triple perovskite NaBa3Os2O9: theory against experiment

### Volume
| source | value | notes |
|---|---|---|
| r²SCAN | 14.35 Å³/atom | calculated |
| lab | 14.35 Å³/atom | 293 K, diffraction |